Simulation summary

Q: What does r²SCAN give for potassium-site calcium in orthorhombic KNbO3 (1 in every 6 substituted)?
A: The calculated largest Eg near the Fermi energy is 2.175 eV and the calculated highest occupied to lowest unoccupied eigenvalue gap is 0.000 eV.

Q: What does DD-r2SCANH give for Se substituting for Mg in MgO (Fm-3m) (1 in 27) (remark: doubtful)?
A: The calculated largest Eg near the Fermi energy is 4.185 eV.
As measured, undoped MgO (rocksalt, Fm-3m) has a band gap of 7.5 eV (approximate value).

Task: estimate the HSE06 result for arsenic-site antimony in Fr3Cu3As2 (R-3m) (1 in every 8 substituted).
Answer: calculated largest Eg near the Fermi energy 1.665 eV and calculated highest occupied to lowest unoccupied eigenvalue gap 1.665 eV

Q: What does HISS give for a sheet of Bi2Sb2S3Te3?
A: The calculated largest Eg near the Fermi energy is 1.269 eV and the calculated highest occupied to lowest unoccupied eigenvalue gap is 1.269 eV.

Q: What does DD-RSH-CAM give for CuI2O6 (P21/m) (remark: doubtful)?
A: The calculated largest Eg near the Fermi energy is 5.340 eV.

Q: What does optB88-vdW give for P substituting for N (3-fold site) in KH8N3 (C2221) (8.33% P)?
A: The calculated largest Eg near the Fermi energy is 2.283 eV and the calculated highest occupied to lowest unoccupied eigenvalue gap is 2.283 eV.

Task: estimate the HSE06 result for silver-site cadmium in Sr2AgO2Br (R-3m) (1 in every 4 substituted).
Answer: calculated largest Eg near the Fermi energy 2.712 eV, calculated highest occupied to lowest unoccupied eigenvalue gap 0.511 eV, total spin moment per cell 1 Bohr magnetons and maximum spin magnetic moment on a single atom 0.155 Bohr magnetons

Q: What does SOGGA11 give for CsMg4Bi3 (P4/mmm)?
A: The calculated largest Eg near the Fermi energy is 0.963 eV and the calculated highest occupied to lowest unoccupied eigenvalue gap is 0.963 eV.

Task: estimate the DD-PBE0 result for K2AlH5 (P4/mmm).
Answer: calculated largest Eg near the Fermi energy 4.757 eV and calculated highest occupied to lowest unoccupied eigenvalue gap 4.757 eV

Q: What does DD-r2SCANH give for selenium-site tellurium in YSeF (P6_3/mmc) (1 in every 18 substituted)?
A: The calculated largest Eg near the Fermi energy is 3.164 eV and the calculated highest occupied to lowest unoccupied eigenvalue gap is 3.164 eV.

Q: What does HSE06 give for Y substituting for W in triclinic CuWO4 (P-1) (1 in 4) (remark: not the ground state; doubtful)?
A: The calculated largest Eg near the Fermi energy is 1.685 eV.
In experiments on undoped CuWO4 (triclinic, wolframite-related, P-1), the band gap is 2.3 eV (300 K, optical absorption).

Q: What does HSE06 give for AgVF6 (R-3)?
A: The calculated largest Eg near the Fermi energy is 2.197 eV and the calculated highest occupied to lowest unoccupied eigenvalue gap is 2.197 eV.

Q: What does HSEsol give for CsAgAu2Se2 (C2/m)?
A: The calculated largest Eg near the Fermi energy is 2.260 eV and the calculated highest occupied to lowest unoccupied eigenvalue gap is 2.260 eV.

Q: What does HSE06 give for a neutral iodine interstitial in SrFeO6I (P312) (supercell of 27 atoms) (remark: not the ground state)?
A: The calculated largest Eg near the Fermi energy is 1.390 eV, the calculated highest occupied to lowest unoccupied eigenvalue gap is 0.335 eV, the total spin moment per cell is 14 Bohr magnetons and the maximum spin magnetic moment on a single atom is 4.124 Bohr magnetons.

Task: estimate the mBEEF result for Cd7S2Se3Te2 (Cm).
Answer: calculated largest Eg near the Fermi energy 0.533 eV and calculated highest occupied to lowest unoccupied eigenvalue gap 0.533 eV

Q: What does HSE06 give for phosphorus-site bismuth in K2AuP (Cmcm) (1 in every 8 substituted)?
A: The calculated largest Eg near the Fermi energy is 1.514 eV and the calculated highest occupied to lowest unoccupied eigenvalue gap is 1.514 eV.